Simulation summary

Crystal  Space group  Case  Functional  Remark  Result  experimental value
Ni5Sc  P6/mmm  +2.4% (10-10) biaxial strain, out-of-plane dimension fixed  GGA-PBE  -  N(E) within ~0.2 eV of E_F 1.029 states/eV per atom; DOS spin polarization near E_F -37.71 %; largest atomic spin magnetic moment 0.395 Bohr magnetons; energy relative to the unstrained structure 15.79 meV per atom; average in-plane stress (tensile positive) 7.956 GPa  -
Al2CoRh  P4/mmm  -0.75% strain applied along the [100] axis  GGA-PBE  -  N(E) within ~0.2 eV of E_F 0.377 states/eV per atom; Fermi velocity averaged over the Fermi surface 3.719 10⁵ m/s; energy relative to the unstrained structure 0.648 meV per atom; uniaxial stress (+ tensile, − compressive) -2.035 GPa  -
AlCu2W  Fm-3m  -  GGA-PBE  -  N(E) within ~0.2 eV of E_F 1.153 states/eV per atom; Fermi velocity averaged over the Fermi surface 2.498 10⁵ m/s; largest atomic spin magnetic moment 0.000 Bohr magnetons  -
W3Ta2CN4  P-6m2  (11-20) biaxial strain, ε = +2%  GGA-PBE  -  N(E) within ~0.2 eV of E_F 0.392 states/eV per atom  -
palladium  -  -  GGA-PBEsol  -  N(E) within ~0.2 eV of E_F 2.150 states/eV per atom; Fermi velocity averaged over the Fermi surface 2.946 10⁵ m/s; Voigt–Reuss–Hill shear modulus 53.43 GPa; VRH-averaged elastic modulus E 147.6 GPa; C11 247.5 GPa; C12 186.8 GPa  shear modulus = 43 GPa (polycrystal, coarse-grained, fully dense), Young's modulus = 124 GPa (298 K), C11 = 234 GPa, C12 = 176 GPa (cubic, single crystal, 298 K, adiabatic)
Ta2Nb4CN2  C2  +1% uniaxial strain along [001]  SCAN  -  N(E) within ~0.2 eV of E_F 0.308 states/eV per atom  -
VZrP2Cl2  -  nanosheet  AM05  -  N(E) within ~0.2 eV of E_F 0.651 states/eV per atom; DOS spin polarization near E_F 73.40 %; largest atomic spin magnetic moment 0.844 Bohr magnetons  -
alpha-bismuth ferrite  -  +1% strain applied along the [0001] axis  GGA-PBEsol  not the ground state  N(E) within ~0.2 eV of E_F 0.617 states/eV per atom; DOS spin polarization near E_F -64.06 %; largest atomic spin magnetic moment 2.822 Bohr magnetons  unstrained BiFeO3 (rhombohedrally distorted perovskite, R3c): ordered moment = 4.11 μB (single crystal, for Fe)
Si2CGe  R3m  (0001) biaxial strain, ε = +3%  GGA-PBE  -  N(E) within ~0.2 eV of E_F 0.067 states/eV per atom; energy relative to the unstrained structure 17.89 meV per atom; average in-plane stress (tensile positive) 5.944 GPa  -
Cu6Pt  R-3m  (0001) biaxial strain, ε = -2%  WC  -  N(E) within ~0.2 eV of E_F 0.326 states/eV per atom  -
SnZnY  Imma  -  GGA-PBE  -  N(E) within ~0.2 eV of E_F 0.587 states/eV per atom  -
B2 cobalt aluminide  -  -  vdW-DF-cx  -  N(E) within ~0.2 eV of E_F 0.439 states/eV per atom; largest atomic spin magnetic moment 0.000 Bohr magnetons  -
gamma-lanthanum  -  -  GGA-PBE  -  N(E) within ~0.2 eV of E_F 2.924 states/eV per atom; Fermi velocity averaged over the Fermi surface 2.865 10⁵ m/s; energy with respect to the hexagonal close-packed structure 102.1 meV per atom  -
CdMg  Pm-3m  -  PBEsol+U  -  N(E) within ~0.2 eV of E_F 0.338 states/eV per atom; Fermi velocity averaged over the Fermi surface 12.48 10⁵ m/s  -
K2RuMoO6  P4/mmm  -  AM05  -  N(E) within ~0.2 eV of E_F 0.346 states/eV per atom  -
NiCdPb8  C222  -  revPBE  -  N(E) within ~0.2 eV of E_F 0.593 states/eV per atom  -